Computed values

## Mo (space group Im-3m), cleavage through a sheet of W on Mo sites in the (100) plane, 2.52 W per nm² or 1 per 4 primitive cells of the plane, neutral cell, cut between atomic planes 1.58 Å apart, with W on the relaxed surface after cleaving
r2SCAN results
remark: r2SCAN probably overstates the clean faces' magnetism
work function (of the face with W): 4.07 eV

## Co (space group P63/mmc, #194), (20-23) facet, non-reconstructed, misoriented from (10-11), terraces capped by a narrowly spaced plane pair, second most energetically favorable edge termination at the PBEsol level, its lowest-coordination site being Co with 7 nearest neighbors
LDA on rescaled PBEsol geometries results
remark: not checked against measurements
work function: 5.06 eV
measured: Co (hcp, P63/mmc): work function = 4.92 eV (He I UPS)